Crystal & Symmetry & Case & Functional & Remark & Result & observed \\
\hline
LiScS$_{2}$ & P3m1 & - & HSE06+BSE & - & reflectance at 589 nm 23.45 %; 589 nm refractive index 2.877 & - \\
In2BrCl & Pmmn & 2 + 2 superlattice & LDA & doubtful & hole eff. mass (directional harmonic avg.) 0.253 m₀ & - \\
rock-salt InP & Fm-3m & - & HSE06 & - & D(E) averaged from about 0.4 eV below to about 0.4 eV above E$_{F}$ 0.392 states/eV per atom & - \\
Ca$_{3}$MgC & Pm$\bar{3}$m & - & LDA & - & D(E) averaged from about 0.4 eV below to about 0.4 eV above E$_{F}$ 0.933 states/eV per atom & - \\
CsCl-type RhIn & Pm$\bar{3}$m & - & r²SCAN & - & mean atomic volume 16.5 Å^3/atom & volume 16.32 Å³/atom (diffraction) \\
WCrNi & Imma & - & r²SCAN & - & ΔE$_{f}$ 0.17 eV/atom & - \\
Ba2Sr2Pt2AuZn & P3m1 & 4 + 4 superlattice & r²SCAN+SOC & doubtful: it includes the strain energy of another functional's geometry & ΔE$_{f}$ -0.62 eV/atom & - \\
Ir2Si & Pnma & - & optB86b-vdW & - & D(E) averaged from about 0.4 eV below to about 0.4 eV above E$_{F}$ 0.499 states/eV per atom & - \\